Within HSE06, PbSnTi$_6$ in Pm$\bar{3}$ (1/1 SL) is found to have a volume of 18 Å³ per atom.
Within PBEsol, BCSi$_2$Zr$_6$ in Amm2 (2/2 SL) is found to have a volume of 17 Å³ per atom.
EuHLiTe in P4/nmm was studied in SevenNet-0 (machine-learned potential), where its volume equals 20 Å³ per atom.
BrCl$_2$Cs in R$\bar{3}$m was studied in r2SCAN, where its volume equals 33 Å³ per atom.
Within PET-OMat-S (machine-learned potential), MgHgS2 in I-42d is found to have a volume of 25 Å³ per atom.
Within MACE-MPA-0+D3(BJ) (machine-learned potential), delafossite AlCuO$_2$ in R$\bar{3}$m is found to have a volume of 10 Å³ per atom. In the lab, it shows a volume of 10.04 Å³/atom (diffraction).
Pb$_2$SSe in P4/nmm (2/2 SL) was studied in PBEsol, where its volume equals 27 Å³ per atom.
TiPtCuAu in I-4m2 was studied in r2SCAN, where its volume equals 15 Å³ per atom.
InSnTi$_6$ in P2$_1$/m (2/2 SL) was studied in MACE-MPA-0 (machine-learned potential), where its volume equals 18 Å³ per atom.
GeP$_2$Sb$_2$SiZn$_2$ in P1 (1/1 SL) was studied in PBEsol, where its volume equals 23 Å³ per atom.
yttrium cobalt iron germanide (YCoFeGe<sub>2</sub>) in I-4m2, no. 119 was studied in LAK, where its volume equals 16 Å³ per atom.
Ba2CuAs in Fm-3m was studied in r2SCAN, where its volume equals 31 Å³ per atom.
MnNiS$_2$ in P$\bar{4}$m2 was studied in optPBE-vdW, where its volume equals 17 Å³ per atom.
Y<sub>2</sub>Sr<sub>2</sub>O<sub>4</sub>IBr in P4mm (1/1 superlattice) was studied in MACE-MPA-0 (machine-learned potential), where its volume equals 23 Å³ per atom.
Within MACE-MPA-0 (machine-learned potential), BaCo$_2$Ga$_4$Mg$_2$Sr in P4/mmm (2/2 SL) is found to have a volume of 22 Å³ per atom.
Within PET-MAD-S 1.6 (machine-learned potential), AgAuPd$_4$Sn$_2$ in P4/mmm (1/1 SL) is found to have a volume of 17 Å³ per atom.
NbSSe in P3m1 (1/1 SL) was studied in r2SCAN+D3(BJ), where its volume equals 20 Å³ per atom.
ZrO2 in P42/nmc was studied in BEEF-vdW, where its volume equals 12 Å³ per atom. Experimentally, it has a volume of 11.13 Å³/atom (diffraction).
Within r2SCAN, PdPtTe2 in P-3m1 (1 + 1 superlattice) is found to have a volume of 22 Å³ per atom.
Within r2SCAN, Al$_4$AsAu$_3$BaSr in P$\bar{4}$m2 (2/2 SL) is found to have a volume of 22 Å³ per atom.
Within HSE06, Nb4Se3S3 in Pm (1 + 1 superlattice) is found to have a volume of 19 Å³ per atom.
Within MS1, TlAlPAs in Pmm2 is found to have a volume of 25 Å³ per atom.
HfZrSn2S8 in P21/m (2 + 2 superlattice) was studied in r2SCAN+D3(BJ), where its volume equals 23 Å³ per atom.
Cl$_6$CuInRb$_2$ in Fm$\bar{3}$m was studied in r2SCAN, where its volume equals 26 Å³ per atom.
Within r2SCAN, Cr3Si-type Nb$_3$Sb is found to have a volume of 18 Å³ per atom. Experimentally, Nb3Sb (Pm-3n) has a volume of 18.19 Å³/atom (diffraction).
Within HSE06, GeIr in Pnma is found to have a volume of 15 Å³ per atom. Measurements on it find a volume of 15.37 Å³/atom (diffraction).
Al$_4$GaGeMn$_2$ in P$\bar{3}$m1 (2/2 SL) was studied in r2SCAN (remark: doubtful), where its volume equals 15 Å³ per atom.
cubic Al$_3$Ti was studied in HSE06, where its volume equals 15 Å³ per atom.
Ir$_2$Y$_2$Zn in Immm was studied in PBEsol, where its volume equals 19 Å³ per atom.
Within HSE06, MgPb$_2$S$_2$Se$_2$Sn in Cm (1/1 SL) is found to have a volume of 25 Å³ per atom.
Within HSE06, CrMoP$_2$ in P$\bar{6}$m2 (4/4 SL) is found to have a volume of 13 Å³ per atom.
Within SevenNet-0 (machine-learned potential), BaGaNi$_2$ in R$\bar{3}$m is found to have a volume of 22 Å³ per atom.